Calculated properties

compound & space group & system & functional & remark & result & measured \\
\hline
MgZnSnIrSbO8 & P212121 & - & HSE06 & - & computed min. direct gap 1.85 eV; D$_{calc}$ 6.76 g/cc; energy relative to competing phases 77 meV atom⁻¹ & - \\
RhGeRuTe$_3$ & P2$_1$, #4 & - & r2SCAN+rVV10 & - & magnetization M 0.0 μ_B/atom & - \\
HgRbI$_3$ & P4/mmm, #123 & - & DD-RSH-CAM with spin-orbit coupling & - & computed band gap 1.6 eV & - \\
Zn$_{15}$SrS$_{16}$ & P3m1, #156 & - & r2SCANh & - & computed band gap 3.2 eV & - \\
ReBaO$_3$ & Pm$\bar{3}$m, #221 & - & r2SCAN & - & enthalpy of formation -2.3 eV atom⁻¹ & - \\
W$_7$RuZr$_{24}$N$_{48}$ (110) & Cm, #8 & - & r2SCAN & perhaps lowered by a distortion & surface energy 2.0 J/m^2 & - \\
CuYBaSe$_3$ & Pnma, #62 & - & r2SCAN & - & enthalpy of formation -1.8 eV atom⁻¹ & - \\
K15Ga7Al8O27(NH)(OH)F3 & P1 & - & HSE06 & - & enthalpy of formation -2.3 eV atom⁻¹ & - \\
MnPb$_2$O$_4$ & P4$_2$/mbc, #135 & compare: mixture & RPBE & - & V$_0$ (RPBE) 16.70 Å3/atom; ΔE$_f$ (RPBE) -1.242 eV atom⁻¹; maximum local magnetic moment (RPBE) 2.50 Bohr magnetons & MnPb2O4 (P-421c): volume 14.98 Å³/atom (diffraction) \\
Zn$_4$Pt$_4$NiMg & P4/m, #83 & - & r2SCAN & - & computed band gap 0.0 eV & - \\
BiGaWO6 & P31c & - & r2SCAN & - & D$_{calc}$ 7.95 g/cc; energy relative to competing phases 53 meV atom⁻¹; cohesive energy E$_c$ 5.31 eV atom⁻¹ & - \\
BiO$_2$H$_2$F & Pmmn, #59 & - & r2SCAN+D4 & with spin-orbit coupling & energy relative to competing phases 59 meV atom⁻¹ & - \\
HfZnCa$_2$O$_5$ & Pnma, #62 & - & HSE06 & - & computed band gap 5.0 eV & - \\
GaNi$_3$Mn$_2$ (100) & I4/mmm, #139 & - & r2SCAN & - & E$_{vac}$ − E$_F$ 4.5 eV & - \\
AlGa$_3$P$_4$ & P$\bar{4}$3m, #215 & - & r2SCAN & - & magnetization M 0.0 μ_B/atom & - \\
boron sulfide & Cc, #9 & - & r2SCAN & - & volume per atom 14 Å3/atom & B2S3 (P21/c): volume 20.04 Å³/atom (diffraction) \\